crystal; symmetry; case; method; remark; bulk modulus [GPa]; measured
InN (indium nitride); No. 136; -; GGA-PBEsol; -; 125; InN (P63mc): bulk modulus 126 GPa (powder)
Ga₄PBi₃; No. 160; -; PET-MAD-S 1.6 (machine-learned potential); -; 47; -
PbSr₂RhO₅; No. 71; -; PET-MAD-S 1.6 (machine-learned potential); -; 114; -
ordered Cd₀.₂₅Hg₀.₇₅S; No. 215; -; BLYP; -; 42; -
Sr₂In; No. 189; -; PET-OMAD-S (machine-learned potential); -; 21; -
VRu₂Zn; No. 225; -; HSEsol; -; 276; -
InGa₂AlAs₄; No. 82; -; MACE-MPA-0 (machine-learned potential); -; 61; -
Fe₄Ni₃Pt₂; No. 44; -; MACE-MPA-0 (machine-learned potential); -; 188; -
BaAu₃Ni₂; No. 191; -; r2SCAN meta-GGA; -; 108; -
LaTlSe₂; No. 166; -; MACE-MPA-0 (machine-learned potential); -; 34; -
RbMgCrF₆; No. 149; -; GGA-PBEsol; -; 40; -
NbRuMo₄; No. 65; -; HISS; -; 286; -
Co8NiAg; P3m1; -; EAM (force field); -; 165; -
LiZn₂AlO₄; No. 121; -; GGA-PBEsol; -; 122; -
PdAgZnAl; F-43m; -; PET-OMat-S (machine-learned potential); -; 120; -
FeRh₂Te₄; No. 2; -; PET-OMat-S (machine-learned potential); -; 58; -
Mg₂Zn₂Se₃Te; No. 156; in the unit cell of Cd₂Zn₂Se₃Te; GGA-PBEsol; -; 44; -
SrNiSO6; P312; -; r2SCAN meta-GGA; -; 132; -
ordered Mg₀.₆Hg₀.₄Se; No. 160; -; SevenNet-l3i5 (machine-learned potential); -; 43; -
Cr₃Pt₅; No. 123; -; PET-OMat-S (machine-learned potential); doubtful: it relaxed to a cell whose proportions differ from the given one's by over 8%; 216; -
RbLiZnTe₂; No. 119; in the unit cell of KLiZnTe₂; DFT-LDA; -; 36; -
Sc₃Ir₂Hg₃; No. 189; in the unit cell of Sc₃Ir₂Ag₃; r2SCAN meta-GGA; -; 144; -
Pd₆AuLi; No. 123; -; r2SCAN meta-GGA; -; 154; -
BaCdCu₄O₆; No. 25; -; SevenNet-0 (machine-learned potential); -; 70; -
Pd₅Ni₇; No. 65; in the unit cell of Co₅Ni₇; r2SCAN meta-GGA; -; 437; -
C₂H₁₀N₂OSe₃W; No. 14; -; rVV10; -; 20; -
Y₂PbSi; No. 38; in the unit cell of Y₂SiGe; r2SCAN meta-GGA; -; 129; -
Li2ReI6; P-31m; -; r2SCAN+rVV10; not the ground state; 14; -
MgInF₅; No. 71; -; PET-MAD-S 1.6 (machine-learned potential); -; 87; -
V₂InGe; No. 123; -; PET-OMat-S (machine-learned potential); -; 98; -
Al₆N₅Sb; No. 146; -; GGA-PBEsol; -; 144; -
Ba₄Ge; No. 87; -; GGA-PBEsol; -; 13; -